Computed values

formula, symmetry, case, functional, remark, result, experimental value
Rb2PtC2, P-3m1, +3% biaxial strain in the (0001) plane, PBEsol, -, "frequency of the lowest Γ-point optical mode (negative values denote imaginary frequencies) 32.06 1/cm; isotropic average of the lattice thermal conductivity tensor at 300 K 4.219 W/m·K; κ_L (⊥ c, 300 K) 0.859 W/m·K; c-axis κ_lat at 300 K 10.94 W/m·K; lattice thermal conductivity (κ_xx + κ_yy + κ_zz)/3 at 300 K with one isotope per element 4.250 W/m·K", -
α-GeTe, R3m, at 4.5 GPa, PBEsol, doubtful, α_c at 300 K 5.295 10⁻⁶/K, GeTe (R3m) at ambient pressure: linear thermal expansion coefficient 23 10⁻⁶/K (298 K)
TiTaNbAl5, P4/mmm, -, PET-OMAD-S (machine-learned potential), -, mean atomic volume 16 Å3/atom, -
ordered Li2Te0.75S0.25, "Pm-3m, no. 221", -, PBEsol, -, longitudinal sound speed in the polycrystalline material 4.309 km/s; S-wave velocity of the polycrystalline material 2.610 km/s; Debye temperature derived from elastic moduli 314.5 K, -
TiTa2Al, "P4/mmm, no. 123", -, PBE, -, mean atomic volume 17 Å3/atom, -
ZrTaC2, "P4/mmm, no. 123", -, PBEsol, -, mean atomic volume 12 Å3/atom, -
ringwoodite (dimagnesium silicate), -, +0.8% [001] uniaxial strain, PBEsol, -, conduction-band effective mass 0.38 m₀, -
fluorite-type scandium(II) hydride, "Fm-3m, no. 225", -, PBEsol, -, density 2.957 g/cm^3; average nearest-neighbor distance 2.046 Å; a 4.726 Å; average of the 8 shortest interatomic distances from the Sc site 2.046 Å, "density 2.851 g/cm³ (CaF2 type, 298 K), a = 4.783 Å (cubic)"
CaNi2Ge2, "I4/mmm, no. 139", -, PBEsol, -, mean atomic volume 16 Å3/atom, -
AuGa2, "Fm-3m, no. 225", +3% [001] uniaxial strain, PBE+D4, -, mean atomic volume 19 Å3/atom, unstrained AuGa2 (Fm-3m): volume 18.57 Å³/atom (diffraction)
calcium disilicide, "Fm-3m, no. 225", -, PBEsol, -, enthalpy of formation 0.4 eV/atom, "CaSi2 (6-layer polytype, R-3m): formation enthalpy -113.4 kJ/mol (powder, 298 K, Knudsen effusion mass spectrometry and microbalance)"
AlB2N2P, "I-4m2, no. 119", -1.2% (001) biaxial strain, HSE06@PBE, -, calculated energy band gap 1.9 eV, -
clausthalite (lead(II) selenide), -, -, LDA, -, polycrystalline shear modulus in the Voigt-Reuss-Hill approximation 32.67 GPa; E_Hill 82.71 GPa; C11 152.9 GPa; C12 11.82 GPa; C44 18.38 GPa; polycrystalline Poisson's ratio ν (Hill average) 0.266, "shear modulus 25.3 GPa (rock salt, ultrasonic sound velocity), Young's modulus 64.8 GPa, C11 123.7 GPa (300 K), C12 19.7 GPa (rock salt, 77.4 K), C44 16 GPa (cubic), Poisson's ratio 0.27 (polycrystal, PECS sintered)"
ZnO, F-43m, at 3 GPa, PET-OMAD-S (machine-learned potential), without LO-TO splitting, top zone-centre optical mode 396 1/cm, "ZnO (P63mc): highest zone-centre phonon 552 cm⁻¹ (the silent B1 mode, at 10 K, by inelastic neutron scattering, on a single crystal)"
Ti3InN, Pm-3m, -, PET-OMAD-S (machine-learned potential), -, enthalpy of formation -1.0 eV/atom, -
NbMo, "P4/nmm, no. 129", (2+2) SL, MACE-MPA-0 (machine-learned potential), -, bulk elastic modulus 243 GPa, -
CsSnP, "P4/nmm, no. 129", -, r2SCAN+D3(BJ), doubtful: it includes the strain energy of another functional's geometry, enthalpy of formation -0.1 eV/atom, -
TiTaCo6, "P-6m2, no. 187", -, PBEsol, -, C33 486.8 GPa; C44 114.4 GPa; polycrystalline Poisson's ratio ν (Hill average) 0.291; longitudinal sound speed in the polycrystalline material 6.284 km/s; S-wave velocity of the polycrystalline material 3.410 km/s; Debye temperature derived from elastic moduli 504.8 K, -
Li5Zn2, "R-3m, no. 166", -, PW91, -, enthalpy of formation -0.1 eV/atom, -
zinc-blende gallium(III) arsenide, "F-43m, no. 216", -4.5% (001) biaxial strain, PBEsol, -, longitudinal sound speed in the polycrystalline material 5.088 km/s; S-wave velocity of the polycrystalline material 2.767 km/s; Debye temperature derived from elastic moduli 330.2 K, "unstrained GaAs (F-43m): longitudinal speed of sound 5.12 km/s, transverse speed of sound 3.35 km/s (300 K); unstrained GaAs (zinc blende, F-43m): Debye temperature 360 K (calorimetric)"
TiPd2Sn, "Fm-3m, no. 225", constrained to the TiNi2Sn lattice, LDA, -, DOS near E_F (about ±0.2 eV) 0.582 states/eV per atom; average Fermi velocity 3.564 10⁵ m/s, -
hexagonal close-packed magnesium metal, -, -, PBEsol, -, bulk elastic modulus 38 GPa, bulk modulus 35.7 GPa
rock-salt calcium monoselenide, "Fm-3m, no. 225", pressurized to 4 GPa, PBE+D3(BJ), -, mean atomic volume 24 Å3/atom, -
alpha-lithia, -, pressurized to 9 GPa, PBEsol, -, calculated minimum direct band gap 6.026 eV, -
cubic rhenium(VI) oxide, -, -, rev-vdW-DF2, -, mean atomic volume 14 Å3/atom, volume 13.02 Å³/atom (diffraction)
CsCl-type MgY, -, +2.4% [110] uniaxial strain, PBEsol, -, frequency of the lowest Γ-point optical mode (negative values denote imaginary frequencies) 219.2 1/cm; mean free path of electrons at 300 K 2.719 nm, -
Ca2SO, "P4/mmm, no. 123", -, PBEsol, -, bulk elastic modulus 76 GPa, -
yttrium hypocarbide, "R-3m, no. 166", -1% (0001) biaxial strain, PBEsol, -, "phonon contribution to the basal-plane electrical resistivity at 300 K 36.12 μΩ-cm; ρ_c (phonon-limited, 300 K) 91.82 μΩ-cm; electron-phonon coupling parameter 0.287; mean free path of electrons at 300 K 4.489 nm", unstrained Y2C (R-3m): resistivity 446 μΩ cm (293 K)
CaCd2As2, P-3m1, -, HSE06, -, calculated energy band gap 1.1 eV, -
YHg, "Pm-3m, no. 221", -, PBEsol, "doubtful: the average over energy may be far from the value at the Fermi level itself, and can even change the other way", DOS near E_F (about ±0.4 eV) 0.960 states/eV per atom, -
Ge3C, "P-4m2, no. 115", -, r²SCAN, -, calculated energy band gap 0.0 eV, -
Al3PSb2, I-4m2, +3.38% shear strain between [001] and [100], HSE06@PBE, -, calculated energy band gap 1.4 eV, -